| crystal | symmetry | functional | remark | E$_{form}$ [eV/atom] | observed |
|---|---|---|---|---|---|
| ordered NiSi$_{0.25}$Ge$_{0.75}$ | Pmn2$_{1}$ | PET-OMat-S (machine-learned potential) | - | -0.33 | - |
| LaAlSi | I4$_{1}$md | LAK | doubtful: it includes the strain energy of another functional's geometry | -0.69 | - |
| ZrSi$_{2}$O$_{6}$ | C222 | r²SCAN | doubtful: it includes the strain energy of another functional's geometry | -3.17 | - |
| TiTaO$_{4}$ | P$\bar{4}$m2 | GGA-PBEsol | - | -2.79 | - |
| gamma-Si3N4 | Fd-3m | AM05 | - | -1.23 | formation enthalpy -776 kJ/mol (powder, oxide melt drop solution calorimetry) |
| NaB$_{2}$VO$_{6}$ | Pmn2$_{1}$ | PBE+U | - | -2.58 | - |
| ordered InGa$_{0.5}$Al$_{0.5}$O$_{3}$ | Cm | GGA-PBE | - | -1.81 | - |
| ZrSiC$_{2}$ | P3m1 | MACE-MPA-0 (machine-learned potential) | - | 0.06 | - |